Calculated properties

Compound & Symmetry & Case & Functional & Remark & E_vac − E_VBM [eV] & expt. \\
\hline
La3CuSnS7 & P63 & (10-10) surface & r2SCAN & - & 5.71 & - \\
TeSe2 & R-3m, #166 & (0001)-oriented surface & r²SCAN+D4 & - & 5.69 & - \\
Y2Si2O7 & P2_1/c, #14 & (10-2)-oriented surface & r2SCAN & - & 6.32 & - \\
NbO(PO4) & P4/n, #85 & (001)-oriented surface & r2SCAN & - & 9.14 & - \\
Li2Sn2Se3 & C2/m, #12 & (20-1)-oriented surface & r²SCAN+rVV10 & - & 3.63 & - \\
ordered Cs0.75Na0.25Te & Immm, #71 & (001)-oriented surface & r²SCAN+rVV10 & - & 2.56 & - \\
AgVOF4 & P2_1/c, #14 & (001)-oriented surface & r2SCAN & - & 7.41 & - \\
CsSbS2 & P21/c & (100) surface & r2SCAN & - & 4.87 & - \\
Sb2TeS2 & Pnma & (100) surface & r²SCAN+rVV10 & - & 5.45 & - \\
BiScO4 & I4_1md, #109 & (100)-oriented surface & r2SCAN & - & 7.43 & - \\
GeSCl2 & Pnna, #52 & (001)-oriented surface & r2SCAN & - & 7.50 & - \\
Ga2Al4O9 & C2/m & (100) surface & r2SCAN & - & 7.10 & - \\
rock-salt MgO & - & (100)-oriented surface & r²SCAN+rVV10 & - & 5.46 & ionisation energy = 6.7 eV (rock-salt, (100) face) \\
CaMg2Sb2 & P-3m1 & (10-11) surface & r2SCAN & - & 4.04 & - \\
ordered Sn0.5Ge0.5O2 & Cmmm, #65 & (100)-oriented surface & r2SCAN & - & 7.61 & - \\
orthorhombic ZnSb & Pbca & (001) surface & r²SCAN+rVV10 & - & 4.69 & - \\
3C-SiC & F-43m & (110) surface & r2SCAN & - & 5.66 & SiC (cubic, F-43m): ionisation energy = 7 eV (photoemission threshold) \\
NaGaGe2O6 & C2/c, #15 & (110)-oriented surface & r²SCAN+rVV10 & - & 8.01 & - \\
Te2SeO7 & Pmn2_1, #31 & (010)-oriented surface & r²SCAN+D4 & - & 8.40 & - \\
CsC2N5 & C2/c, #15 & (10-1)-oriented surface & r2SCAN & - & 7.11 & - \\
ErAsTe & Pnma & (101) surface & r²SCAN+rVV10 & 4f levels left out & 4.33 & - \\
Hg27OS26 & F-43m, #216 & (110)-oriented surface & r2SCAN & - & 5.77 & - \\
Ga2Si2O7 & C2/m, #12 & (110)-oriented surface & r2SCAN & - & 8.25 & - \\
AgMg2GaS4 & Pmn2_1, #31 & (110)-oriented surface & r²SCAN+rVV10 & - & 6.12 & - \\
MgAl2GeN4 & I-42m, #121 & (102)-oriented surface & PBEsol & - & 5.08 & - \\
1T-ZrS2 & - & (0001)-oriented surface & r²SCAN+D4 & - & 6.77 & ZrS2 (P-3m1): ionisation energy = 6.9 eV (single crystal, (001) face, photoemission threshold) \\
SrLaNiRuO6 & Pc, #7 & (010)-oriented surface & r2SCAN & - & 5.19 & - \\
Ag4BiIn3(SeO4)8 & C2/m, #12 & (20-1)-oriented surface & r2SCAN & - & 6.26 & - \\
Cu3Mo2O8(OH)2 & P-1 & (12-1) surface & r²SCAN+U & - & 7.41 & - \\
MgPTe3 & C2/m, #12 & (001)-oriented surface & r²SCAN+rVV10 & - & 5.52 & - \\
BiMg2O4 & Fd-3m, #227 & (311)-oriented surface & r2SCAN & - & 4.74 & - \\
AgZn2AlSe4 & I-42m & (102) surface & r2SCAN & - & 5.88 & - \\